Calculated properties

DFT (r2SCAN) run on MgIn2Se4 (magnesium indium selenide) (P-1) (remark: without LO-TO splitting) finished: highest phonon wavenumber at q = 0 (without LO–TO splitting) = 310 cm-1
DFT (r2SCAN) run on TlReO4 (thallium rhenium oxide) (P213) (remark: without LO-TO splitting) finished: highest phonon wavenumber at q = 0 (without LO–TO splitting) = 998 cm-1
DFT (r2SCAN) run on Nd2TiO2Se3 (Cmcm) (remark: without LO-TO splitting) finished: highest phonon wavenumber at q = 0 (without LO–TO splitting) = 597 cm-1
DFT (r2SCAN) run on Ca6Ti5GeO18 (P21/c) (remark: without LO-TO splitting) finished: highest phonon wavenumber at q = 0 (without LO–TO splitting) = 820 cm-1
r2SCAN+D4 run on Ta2O3BrCl3 (Cm) (remark: without LO-TO splitting) finished: highest phonon wavenumber at q = 0 (without LO–TO splitting) = 833 cm-1
r2SCAN+rVV10 run on Rb2TeSe4 (C2/m) (remark: without LO-TO splitting) finished: highest phonon wavenumber at q = 0 (without LO–TO splitting) = 256 cm-1
r2SCAN+rVV10 run on 2H-SnS2 (P-3m1) (remark: without LO-TO splitting) finished: highest phonon wavenumber at q = 0 (without LO–TO splitting) = 344 cm-1; vs measured: highest zone-centre phonon 339 cm⁻¹ (single crystal, room-temperature far-infrared reflectivity)
r2SCAN+rVV10 run on LiCaYN2 (lithium calcium yttrium nitride) (P3m1) (remark: without LO-TO splitting) finished: highest phonon wavenumber at q = 0 (without LO–TO splitting) = 563 cm-1
r2SCAN+D4 run on BiPO4 (P21/m) (remark: without LO-TO splitting) finished: highest phonon wavenumber at q = 0 (without LO–TO splitting) = 1070 cm-1; vs measured: BiPO4 (P21/c): highest zone-centre phonon 1076 cm⁻¹ (FTIR of powder)
DFT (r2SCAN) run on GaSi2P (R3m) (remark: without LO-TO splitting) finished: highest phonon wavenumber at q = 0 (without LO–TO splitting) = 511 cm-1
r2SCAN+rVV10 run on 2H-WTe2 (remark: without LO-TO splitting) finished: highest phonon wavenumber at q = 0 (without LO–TO splitting) = 247 cm-1
DFT (r2SCAN) run on Ba2ThTiO6 (barium thorium titanium oxide) (R-3) (remark: without LO-TO splitting) finished: highest phonon wavenumber at q = 0 (without LO–TO splitting) = 759 cm-1
DFT (r2SCAN) run on Na4GeO4 (P-1) (remark: without LO-TO splitting) finished: highest phonon wavenumber at q = 0 (without LO–TO splitting) = 755 cm-1
DFT (r2SCAN) run on Na3AsS4 (I-43m) (remark: without LO-TO splitting) finished: highest phonon wavenumber at q = 0 (without LO–TO splitting) = 400 cm-1
DFT (r2SCAN) run on AgVTeO5 (P21/c) (remark: without LO-TO splitting) finished: highest phonon wavenumber at q = 0 (without LO–TO splitting) = 925 cm-1
DFT (r2SCAN) run on Ca3Sc2Ti3O12 (calcium scandium titanium oxide) (R3) (remark: without LO-TO splitting) finished: highest phonon wavenumber at q = 0 (without LO–TO splitting) = 746 cm-1
DFT (r2SCAN) run on Ca4Ga3Al3O13 (calcium gallium aluminum oxide) (P-43n) (remark: without LO-TO splitting) finished: highest phonon wavenumber at q = 0 (without LO–TO splitting) = 852 cm-1
r2SCAN+rVV10 run on WO3 (P4/nmm) (remark: without LO-TO splitting) finished: highest phonon wavenumber at q = 0 (without LO–TO splitting) = 1061 cm-1
DFT (r2SCAN) run on TlNi2S3 (thallium nickel sulfide) (R-3m) (remark: without LO-TO splitting) finished: highest phonon wavenumber at q = 0 (without LO–TO splitting) = 378 cm-1
r2SCAN+rVV10 run on ordered K1.5Na0.5AuAs (P21/m) (remark: without LO-TO splitting) finished: highest phonon wavenumber at q = 0 (without LO–TO splitting) = 227 cm-1
DFT (r2SCAN) run on KLiZnS2 (I-4m2) (remark: without LO-TO splitting) finished: highest phonon wavenumber at q = 0 (without LO–TO splitting) = 431 cm-1
DFT (r2SCAN) run on Na2TiO3 (sodium titanium oxide) (C2/m) (remark: without LO-TO splitting) finished: highest phonon wavenumber at q = 0 (without LO–TO splitting) = 795 cm-1
DFT (r2SCAN) run on AuRhS2 (gold rhodium sulfide) (R-3m) (remark: without LO-TO splitting) finished: highest phonon wavenumber at q = 0 (without LO–TO splitting) = 440 cm-1
DFT (r2SCAN) run on PbP2O6 (C2) (remark: without LO-TO splitting) finished: highest phonon wavenumber at q = 0 (without LO–TO splitting) = 1242 cm-1
DFT (r2SCAN) run on KAlF4 (potassium aluminum fluoride) (Cmcm) (remark: without LO-TO splitting) finished: highest phonon wavenumber at q = 0 (without LO–TO splitting) = 693 cm-1
r2SCAN+rVV10 run on TlInS2-III (remark: without LO-TO splitting) finished: highest phonon wavenumber at q = 0 (without LO–TO splitting) = 294 cm-1
DFT (r2SCAN) run on CsGeF3 (R3m) (remark: without LO-TO splitting) finished: highest phonon wavenumber at q = 0 (without LO–TO splitting) = 486 cm-1
r2SCAN+rVV10 run on Sr(ClO3)2 (Fdd2) (remark: without LO-TO splitting) finished: highest phonon wavenumber at q = 0 (without LO–TO splitting) = 1038 cm-1
DFT (r2SCAN) run on NiP8 (nickel phosphide) (P1) (remark: without LO-TO splitting) finished: highest phonon wavenumber at q = 0 (without LO–TO splitting) = 479 cm-1
DFT (r2SCAN) run on Lu2Zr3O9 (P1) (remark: without LO-TO splitting) finished: highest phonon wavenumber at q = 0 (without LO–TO splitting) = 802 cm-1
r2SCAN+rVV10 run on MgAlF5 (magnesium aluminum fluoride) (C2/c) (remark: without LO-TO splitting) finished: highest phonon wavenumber at q = 0 (without LO–TO splitting) = 762 cm-1
DFT (r2SCAN) run on NaAl(PO4)F (C2/c) (remark: without LO-TO splitting) finished: highest phonon wavenumber at q = 0 (without LO–TO splitting) = 1111 cm-1